Computed values

Q: What does PBE give for GaAl2AsSb2 (P3m1)?
A: The bulk elastic modulus is 52 GPa.

Q: What does MACE-MPA-0 (machine-learned potential) give for ordered InP0.5Sb0.5 (P3m1)?
A: The bulk elastic modulus is 50 GPa.

Q: What does MACE-MPA-0 (machine-learned potential) give for ordered Zn0.5Cd0.5S0.25Se0.25Te0.5 (Pmm2)?
A: The bulk elastic modulus is 44 GPa.

Task: estimate the PBEsol result for Ba2HF3 (R3m).
Answer: bulk elastic modulus 53 GPa

Q: What does PET-OMAD-S+D3(BJ) (machine-learned potential) give for ordered ZnTe0.75Se0.25 (P-43m)?
A: The bulk elastic modulus is 57 GPa.

Q: What does SevenNet-0 (machine-learned potential) give for Y3AlIn2N6 (P3m1)?
A: The bulk elastic modulus is 115 GPa.

Task: estimate the PET-MAD-S 1.6 (machine-learned potential) result for Hf2Zr3TaN6 (P3m1).
Answer: bulk elastic modulus 225 GPa

Task: estimate the MACE-MPA-0 (machine-learned potential) result for Ti2Cr6CN3 (C2).
Answer: bulk elastic modulus 164 GPa

Q: What does r2SCAN give for ordered Mg0.5Cd0.25Zn0.25O (P3m1)?
A: The bulk elastic modulus is 123 GPa.

Task: estimate the PBEsol result for RuRh2CoAl4 (P4mm).
Answer: bulk elastic modulus 209 GPa

Q: What does PBE give for In4S5Se (C2)?
A: The bulk elastic modulus is 64 GPa.

Q: What does bond-order (force field) give for ordered Zn0.75Cd0.25Te (P-43m)?
A: The bulk elastic modulus is 48 GPa.

Q: What does GFN1-xTB (tight binding) give for AlInGaAs3 (Cc)?
A: The bulk elastic modulus is 54 GPa.

Q: What does PET-OMat-S (machine-learned potential) give for SrAgCoAs2 (P4/nmm)?
A: The bulk elastic modulus is 79 GPa.

Task: estimate the PBEsol result for HfGeZrTiO8 (P2).
Answer: bulk elastic modulus 188 GPa

Q: What does SevenNet-l3i5 (machine-learned potential) give for cubic strontium titanate (Pm-3m)?
A: The bulk elastic modulus is 165 GPa.
As measured, SrTiO3 (Pm-3m) has a bulk modulus of 174 GPa (cubic perovskite, adiabatic).

Task: estimate the PBEsol result for HfMoN2 (P-6m2).
Answer: bulk elastic modulus 314 GPa

Q: What does PBEsol give for YScTa2O8 (P2)?
A: The bulk elastic modulus is 133 GPa.

Task: estimate the PET-OMat-S (machine-learned potential) result for CoAuSi2 (Pmc21).
Answer: bulk elastic modulus 137 GPa

Task: estimate the PET-OMat-S+D3(BJ) (machine-learned potential) result for HfZrSe4 (P2/m).
Answer: bulk elastic modulus 41 GPa

Task: estimate the SevenNet-0+D3(BJ) (machine-learned potential) result for BiSbSe2Te (R-3m).
Answer: bulk elastic modulus 43 GPa
Experiment gives BiSbSe2Te (alloy, R-3m) a bulk modulus of 46.5 GPa (high-pressure X-ray diffraction).

Task: estimate the MACE-MPA-0 (machine-learned potential) result for CdInAlO4 (R3m).
Answer: bulk elastic modulus 144 GPa

Task: estimate the PET-OMAD-S (machine-learned potential) result for TiPtSiGe (Pmn21).
Answer: bulk elastic modulus 144 GPa

Q: What does r2SCAN give for C (carbon) (Fd-3m)?
A: The bulk elastic modulus is 451 GPa.
Experiment gives it a bulk modulus of 442 GPa (diamond, isothermal).